Calculated properties

Calculations on Zn4Si2O7(OH)2·H2O (Imm2) with G0W0 with the Bethe-Salpeter equation (from r2SCAN) (remark: estimated for the indirect exciton, with the direct one at 5.97 eV) yield a theoretical optical gap by G0W0 and the Bethe-Salpeter equation of 5.71 eV.
With r2SCAN+rVV10, we obtain for Zr4AsTe5 (C2/m, no. 12) a shear modulus of 38 GPa and a Young's modulus of 94 GPa.
Calculations on MnGaSi (P4/nmm, no. 129) with r2SCAN yield a formation energy of -0.17 eV per atom.
With r2SCAN, we obtain for Ti2TaMo2 (R-3m, no. 166) a density of 9.48 g/cm³, an energy above competing phases of -5 meV/atom, a cohesive energy of 5.85 eV/atom and a states at Fermi level of 1.10 per eV per atom.
Calculations on Hf2AlC MAX phase with r2SCAN yield a volume of 16.5 Å³ per atom.
Calculations on Fe2BeSi (I4/mmm, no. 139) with r2SCAN yield a density of 6.24 g/cm³, an energy above competing phases of 72 meV/atom, a cohesive energy of 4.62 eV/atom and a states at Fermi level of 0.55 per eV per atom.
Calculations on zinc-blende AlN with diffusion Monte Carlo on cohesion (with LDA's fixed nodes) yield a cohesive energy by diffusion Monte Carlo of 5.78 eV per atom. Measurements on AlN (P63mc) find a cohesive energy of 263.6 kcal/mol, or 5.715 eV per atom.
With r2SCAN, we obtain for Na2Zn2Si2O7 (Ama2, no. 40) a formation energy of -2.42 eV per atom.
Calculations on NaYBeF6 (P21/m, no. 11) with r2SCAN yield a net magnetic moment of 0.00 μB per atom.
Calculations on o-Zr3N4 with HSE06 yield a formation energy of -1.69 eV per atom.
Calculations on YPS4 (P-1, no. 2) with the RPA on a reaction (on r2SCAN's orbitals) yield an energy to give off solid S by the RPA of 0.49 eV per S atom.
With r2SCAN+rVV10, we obtain for B1 PbTe a bulk modulus of 45 GPa. As measured, PbTe (Fm-3m) has a bulk modulus of 39.8 GPa.
Calculations on CaZnSbH (P4/nmm, no. 129) with r2SCAN+rVV10 yield a shear modulus of 22 GPa and a Young's modulus of 58 GPa.
With r2SCAN, we obtain for Ta2MnAl3 (R-3m) a bulk modulus of 161 GPa.
Calculations on K2Fe5Se5 (I4/m, no. 87) with PBEsol+DMFT at 600 K with a fixed double counting, paramagnetic yield a paramagnet's gap by DMFT of 0.0 eV, a largest instantaneous local moment along one axis by DMFT of 2.95 μB and a paramagnet's largest lasting local moment along one axis by DMFT of 2.80 μB.
Calculations on Ca3GaAs3 (Pnma, no. 62) with HSE06, with r2SCAN's spin-orbit correction yield a theoretical band gap in the cell of 0.94 eV.